| Compound | Space group | System | Functional | Volume [Å³/atom] | observed |
|---|---|---|---|---|---|
| FeTaSe3 | P2_1/m | - | r²SCAN+rVV10 | 22 | - |
| Sc4InS6 | Cmcm | - | r²SCAN+rVV10 | 20 | - |
| PtSc7W12O48 | P1 | - | r²SCAN | 18 | - |
| InMoS2 | P-6m2 | - | r²SCAN | 20 | - |
| Cu2BeGeS4 | Pmn2_1 | treated as non-magnetic | r²SCANh | 17 | - |
| YRuSi2 | P2_1/m | - | PBEsol | 17 | - |
| Sr3CaTi4O12 | C2 | - | r²SCAN | 12 | - |
| Cu2ZnIn2S5 | Cm | - | r²SCAN+rVV10 | 21 | - |
| cubic barium zirconium oxide | - | - | r²SCAN0 | 15 | volume = 14.73 Å³/atom (diffraction) |
| Ti3Tc2Zn | P4/mmm | - | r²SCAN+rVV10 | 15 | - |
| MgPd6In | I4mm | - | r²SCAN | 16 | - |
| BaTe2O6 | Cmcm | - | r²SCAN0 | 14 | - |
| silver indium tungsten oxide (AgInW2O8) | P2/c | - | HSE06 | 13 | volume = 12.95 Å³/atom (diffraction) |
| Hg2CdSe2S | Cmc2_1 | - | r²SCAN+rVV10 | 28 | - |
| CuZn2AlS4 | I-42m | - | B3LYP | 20 | - |
| Gd8CoAl7O24 | P-1 | - | r²SCAN | 10 | - |